Ru₂SiTi (space group Fm3̄m, cubic) / DFT-HSE06 / theoretical smallest direct gap 1.261 eV
AsBrSe (space group P2₁/m, monoclinic), fixed AsSeCl cell / HSE06+D3(BJ) / theoretical smallest direct gap 1.504 eV
HfTe2 (space group P63mc), +2% biaxial strain in the (0001) plane / DFT-HSE06 / theoretical smallest direct gap 1.184 eV
wurtzite gallium phosphide (space group P6₃mc, hexagonal) / MGGAC / theoretical smallest direct gap 2.413 eV [measured: GaP (P63mc): band gap = 2.19 eV (nanostructure, film, 10 K, photoluminescence excitation)]